Simulation summary

- Ba2In2O5 (P21/c): HSE06 hybrid DFT volume 22.9 Å³/atom [expt.: Ba2In2O5 (Ima2): volume 16.97 Å³/atom (diffraction)]
- Li₅PS (P4/mmm): PET-OMat-S (machine-learned potential) volume 14.1 Å³/atom
- AsBrSe (P2₁/m): DFT-LDA volume 24.6 Å³/atom
- AuNb₄ (C2/m): MACE-MPA-0 (machine-learned potential) volume 18.0 Å³/atom
- Sc2AgCu (Cmcm): PET-OMat-S (machine-learned potential) volume 18.8 Å³/atom
- Cs2BiF6 (P-3m1): HSE06 hybrid DFT volume 21.4 Å³/atom
- Tl4AsBi3 (P-43m): HSE06 hybrid DFT volume 38.1 Å³/atom
- Mg₃O₄Sr (Pm3̄m): vdW-DF-C09 volume 12.1 Å³/atom
- GeSiTa₂Ti₂ (P4mm): DFT-LDA volume 15.3 Å³/atom
- Al₃Sc₂Zn (P6₃/mmc): r2SCAN+D3(BJ)-ATM+SOC volume 17.4 Å³/atom
- K4Pd2S5O (Cm): SevenNet-l3i5 (machine-learned potential) volume 22.5 Å³/atom
- Ti3Zn2Ga (Cmmm): HSE06 hybrid DFT volume 15.4 Å³/atom
- Sb2AlNAs2 (P3m1): HSE06 hybrid DFT volume 24.3 Å³/atom
- Ba₃Se₂Te (P3̄m1): N12 volume 37.9 Å³/atom
- SnSi7 (I-42m), at 4 GPa: PET-OMat-S (machine-learned potential) volume 21.0 Å³/atom
- Al₂AsIn₂PSb₂ (Pmm2): DFT (PBEsol) volume 27.7 Å³/atom
- LaNO₂Ti (I2₁2₁2₁): rVV10 volume 12.7 Å³/atom
- HfMgO₆Sc₂ (R3): r2SCAN meta-GGA volume 11.6 Å³/atom
- BiNi₆V (P4/mmm), -2% biaxial strain in the (001) plane: HISS volume 11.8 Å³/atom
- Co₄LuY₃ (Cm), at 7.5 GPa: r2SCAN+SOC volume 18.1 Å³/atom
- sulfur dioxide (SO₂) (P2₁2₁2₁): r2SCAN+D3(BJ) (remark: doubtful) volume 17.2 Å³/atom [expt.: SO2 (Aea2): volume 18.45 Å³/atom (143 K, diffraction)]
- aluminum antimonate (AlSbO₄) (P2₁): DFT (PBEsol) volume 19.4 Å³/atom
- Al₃As₂P (P3m1), -1% uniaxial strain along [1-100]: r2SCAN-L volume 21.8 Å³/atom
- PbS₄Sn₃ (Cmmm): HISS+SOC volume 25.0 Å³/atom
- CuPdRhZr (Pmmm): r2SCAN meta-GGA volume 15.1 Å³/atom
- LaRu2Si2B (P4/mmm): r2SCAN meta-GGA volume 15.6 Å³/atom
- SnHgSeTe (P63mc): rVV10 volume 34.8 Å³/atom
- In₄SSe₂Te (Pm): HSE06+D3(BJ) volume 29.0 Å³/atom
- Heusler Co₂FeGe, +0.8% uniaxial strain along [111]: DFT (PBEsol) volume 11.3 Å³/atom
- hexagonal GaInO₃ (P6₃/mmc): MACE-MPA-0 (machine-learned potential) volume 12.0 Å³/atom [expt.: volume 11.42 Å³/atom (diffraction)]
- GeO₈Ti₂Zr (Pmmm): rigid-ion Morse (force field) volume 10.8 Å³/atom
- CrF₆Sb (R3̄): r2SCAN meta-GGA (remark: doubtful: two programs disagree under PBEsol) volume 14.4 Å³/atom